When CuAu-ordered GaP$_{0.5}$As$_{0.5}$ is calculated with r2SCAN meta-GGA, the volume per atom is 21.7 A^3/atom.
We ran WC on GaAl2AsP2 (space group P3m1) and found that its volume per atom is 21.5 A^3/atom.
When AlB$_2$N$_2$P (space group I$\bar{4}$m2) (+1.2% equibiaxial strain in (001)) is calculated with GGA-PBEsol, the volume per atom is 9.5 A^3/atom.
When ThCr2Si2-type YIr$_2$Si$_2$ is calculated with PBEsol+SOC, the volume per atom is 16.2 A^3/atom. Experiment gives YIr2Si2 (P4/nmm) a volume of 16.12 Å³/atom (293 K, diffraction).
We ran r2SCAN meta-GGA on LiGaO$_2$ (space group I4$_1$/amd) and found that its volume per atom is 8.7 A^3/atom. In experiments on LiGaO2 (Pna21), the volume is 10.75 Å³/atom (diffraction).
We ran GGA-PBEsol on Ru$_2$AlSi (space group P4/mmm) (2/2 SL) and found that its volume per atom is 12.7 A^3/atom.
We ran PET-OMAD-S (machine-learned potential) on Ca$_2$Pd$_2$Mg (space group Immm) and found that its volume per atom is 22.0 A^3/atom.
We ran PET-OMat-S (machine-learned potential) on KBiS2 (space group R-3m) and found that its volume per atom is 27.8 A^3/atom. Measurements on KBiS2 (R-3m) find a volume of 27.18 Å³/atom (293 K, diffraction).